First-principles data

GGA-PBE run on ZrGe3Si2N8 (Pm) finished: average distance from the Zr site to its 4 nearest neighbors = 2.020 Å
GGA-PBEsol run on TiHfSrBaO6 (F-43m) finished: lowest q = 0 optical phonon frequency ν_opt (minus sign if imaginary) = -67.95 cm⁻¹, average high-frequency dielectric constant = 5.386, orientationally averaged refractive index in the long-wavelength limit = 2.321, refractive index difference n_e − n_o = 0.000
PET-OMat-S (machine-learned potential) run on Sc2In2GaN5 (R3m), +3% uniaxial strain along [0001] finished: energy relative to the unstrained structure = 10.74 meV per atom, axial stress under uniaxial loading (tensile positive) = 9.881 GPa
PET-OMat-S (machine-learned potential) run on ordered InTe0.5S0.5 (R-3m) finished: volume per atom = 27 Å3/atom
GGA-PBEsol run on Pd3Ca2Ba2HgO8 (P4/mmm) finished: volume per atom = 16 Å3/atom
AM05 run on Pd3PtGe2Si2 (Pm), on the lattice of Pd3NiGe2Si2 finished: electronic density of states near the Fermi level (within about 0.2 eV) = 0.281 states/eV per atom
PET-OMat-S (machine-learned potential) run on TlScS2 (P63/mmc), +2.4% equibiaxial strain in (10-10) finished: energy relative to the unstrained structure = 8.378 meV per atom, mean in-plane stress (negative in compression) = 2.281 GPa
GGA-PBEsol run on B1 MnO (remark: not the ground state) finished: volume per atom = 10 Å3/atom; vs measured: volume 10.98 Å³/atom (diffraction)
HSE06@PBE run on wurtzite MgO (P63mc) finished: theoretical direct band gap = 5.069 eV; vs measured: MgO (rock salt, Fm-3m): band gap 7.7 eV
rev-vdW-DF2 run on ordered Sn0.5Ge0.5Se, ultrathin sheet, ε_biax = +1.2% in plane (remark: doubtful) finished: d_max from Sn to its first coordination shell = 2.797 Å
MACE-MPA-0 (machine-learned potential) run on InSc6N7 (C2/m) finished: ΔE_f = -1.6 eV atom⁻¹
r²SCAN run on TiSi3O8 (P3m1) finished: hole effective mass m_h* harmonically averaged over directions = 1.483 m0